r²SCAN+rVV10 run on Rb2ZnCl4 [Pnma] finished: mean atomic volume = 29.3 Å^3/atom; vs measured: volume = 30.66 Å³/atom (diffraction)
r2SCAN run on Sr2MgCdAs2Se [P2/m] finished: mean atomic volume = 27.0 Å^3/atom
r2SCAN run on MgZr [Pbcm] finished: mean atomic volume = 23.1 Å^3/atom
r2SCAN run on ZrMnSi [P-62m] finished: mean atomic volume = 16.3 Å^3/atom
r²SCAN+rVV10 run on Sn₂HfY₂Pb₆Te₁₃ [P-1, no. 2] finished: mean atomic volume = 34.5 Å^3/atom
r2SCAN run on TaRbTeO₆ [P2/c, no. 13] finished: mean atomic volume = 15.1 Å^3/atom
HSE06+D3 run on GeAs₂Se₄ [R-3m, no. 166] finished: mean atomic volume = 21.6 Å^3/atom
r²SCAN+rVV10 run on CsZr8W60Bi8 [Cmmm] finished: mean atomic volume = 18.3 Å^3/atom
HSE06+D3 run on CuBiP₂Se₆ [C2/c, no. 15] finished: mean atomic volume = 23.4 Å^3/atom; vs measured: CuBiP2Se6 (P-31c): volume = 24.57 Å³/atom (293 K, diffraction)
r²SCAN+rVV10 run on Ge₃I₄Br₂ [Fdd2, no. 43] finished: mean atomic volume = 34.7 Å^3/atom
r2SCAN run on Pt₇OsRu₈WSc₁₅ [R3m, no. 160] finished: mean atomic volume = 16.7 Å^3/atom
r2SCAN run on Hf2Ti3Sn4N3 [R3m] finished: mean atomic volume = 16.2 Å^3/atom
r2SCAN run on Al₂W₄Ti₅B₄C₅ [P6₃/mmc, no. 194] finished: mean atomic volume = 10.9 Å^3/atom
r²SCAN+rVV10 run on TlDy4In3Se8 [P-6m2] finished: mean atomic volume = 27.9 Å^3/atom
r2SCAN run on HgMg₃B₆O₁₃ [Cmm2, no. 35] finished: mean atomic volume = 9.4 Å^3/atom
r²SCAN+rVV10 run on Ba₄SiN₄ [P-43n, no. 218] finished: mean atomic volume = 19.1 Å^3/atom